Calculated properties

Mn3Co20B6 [Fm-3m] by DFT-r2SCAN -> compression modulus 201 GPa
Nb$_4$AlC$_2$ [Cmcm, No. 63], single oxygen impurity atom by DFT-r2SCAN -> ΔH$_{sol}$(O on C site) -3.17 eV, solution energy of O on the C site at saturation 1.92 eV, ΔV per O-for-C substitution -0.9 Å^3
Ag$_2$PtF$_6$ [R$\bar{3}$, No. 148] by r2SCAN+D4 -> net magnetization 0.00 μB per atom
Ti5Si4 [P41212], (211) surface by DFT-r2SCAN -> surface formation energy 2.18 J/m^2
KV$_3$O$_7$ [C2/m, No. 12], (2 0 $\bar{1}$) slab by DFT-r2SCAN -> surface formation energy 0.65 J/m^2
CaIn$_2$Se$_4$ [R$\bar{3}$m, No. 166] by an optimally tuned hybrid (PBE-based, with a spin-orbit correction) -> computed difference between the minimum direct gap and the fundamental gap with the optimally tuned hybrid functional 0.00 eV
Cd2ZnSe3 [Imm2] by DFT-HSE06 -> computed bandgap 1.67 eV; vs experiment: Cd2ZnSe3 (alloy, P63mc): band gap 1.99 eV (295 K, photoluminescence)
CuGePS [R3m, No. 160] by DFT-HSE06 -> computed minimum direct energy gap 0.70 eV, computed fundamental gap including spin–orbit effects 0.63 eV
Li$_3$OCl [Pm$\bar{3}$m, No. 221] by DFT-HSE06 -> computed minimum direct energy gap 6.44 eV
Ag16Al15AsTe8Se24 [P1], (110) surface by DFT-r2SCAN -> surface formation energy 0.37 J/m^2
La11ScIn8Ga12O48 [C2] by r2SCANh -> computed minimum direct energy gap 4.36 eV, ρ 6.35 g/cm^3, E$_{hull}$ (compound itself excluded from the hull) 13 meV/atom
ordered Hf$_{0.5}$Zr$_{1.5}$N [P$\bar{3}$m1, No. 164] by DFT-r2SCAN -> formation energy -1.35 eV per atom
Mg$_2$Ti$_3$O$_8$ [P6$_3$mc, No. 186], selenium in an interstitial position ($\mathrm{Se_{i}}$) by the study of a defect (r2SCAN, against HSE06's band edges) -> defect formation energy E$_f$ (E$_F$ at midgap, most favorable chemical potentials) 1.11 eV, interstitial formation energy at mid-gap (elemental reference) 1.11 eV
CaWN$_3$ [C2/m, No. 12] by DFT-r2SCAN -> formation energy -0.80 eV per atom
CePt2Be2N [I4/mmm], (110) surface by DFT-PBEsol -> work function Φ 4.00 eV
YAlO$_3$ perovskite, (1 2 1) slab by DFT-PBEsol -> surface formation energy 1.58 J/m^2